Computed values

Formula & Symmetry & Case & Theory & Remark & Result & measured \\
\hline
tetragonal Sn$_{4}$AuNi & P4/mmm & - & HISS & - & density of states within about 0.2 eV of the Fermi level 0.322 states/eV per atom & - \\
monoclinic AuAg$_{2}$Cs$_{3}$Cl$_{6}$ & C2/m & - & PBEsol & - & energy of formation -1.17 eV/atom & - \\
orthorhombic W$_{3}$NbSi$_{8}$ & Pmmm & - & MACE-MPA-0 (machine-learned potential) & without LO-TO splitting & top optical phonon 405 cm-1 & - \\
hexagonal HfScN$_{2}$ & P6$_{3}$/mmc & - & OFR2 & - & energy of formation -2.08 eV/atom & - \\
rhombohedral Al$_{3}$ScInN$_{5}$ & R3m & - & HSE12 & - & theoretical smallest direct gap 3.151 eV & - \\
rhombohedral In$_{4}$NP$_{2}$As & R3m & external pressure of 8 GPa & r2SCAN & - & lowest optical phonon at the zone centre (negative if imaginary) 28.09 cm⁻¹ & - \\
tetragonal LuB$_{2}$C$_{2}$ & I4/mcm & - & PET-MAD-S 1.6 (machine-learned potential) & without LO-TO splitting & top optical phonon 1248 cm-1 & - \\
orthorhombic CdRb$_{2}$FCl$_{3}$ & Immm & - & r2SCAN & - & energy of formation -2.13 eV/atom & - \\
NaCl-type GaTe & - & -3% strain applied along the [111] axis & WC & - & density of states within about 0.2 eV of the Fermi level 0.407 states/eV per atom; mean Fermi velocity 11.15 10⁵ m/s & - \\
monoclinic SnThRbCsS$_{4}$ & P2/m & - & WC & - & theoretical band gap 1.46 eV & - \\
tetragonal Nb$_{3}$V$_{4}$ & I4/mmm & - & PBEsol & - & density of states within about 0.2 eV of the Fermi level 1.667 states/eV per atom; shear modulus (Hill average) 17.31 GPa; Young's modulus (Hill average) 50.37 GPa; elastic constant C11 263.5 GPa; elastic constant C12 146.6 GPa; elastic constant C13 147.6 GPa & - \\
Zr3S2Se4 & R3 & at 1 GPa & HSE06+D3 & - & theoretical smallest direct gap 1.836 eV & - \\
rhombohedral AuLaGe$_{2}$ & R-3m & - & HSE06 & - & elastic Debye temperature 218.3 K & - \\
monoclinic Ta$_{2}$O$_{5}$ & C2/m & external pressure of 12 GPa & PET-OMAD-S (machine-learned potential) & - & volume 12.7 Å³/atom & Ta2O5 (Pmmm) at ambient pressure: volume 12.73 Å³/atom (diffraction) \\
Bi4TeSe5 & Cm & - & r2SCAN+D3(BJ) & without LO-TO splitting & top optical phonon 177 cm-1 & - \\
monoclinic C$_{5}$Si$_{3}$ & Pm & - & r2SCAN+SOC & doubtful: it includes the strain energy of another functional's geometry & energy of formation 0.09 eV/atom & - \\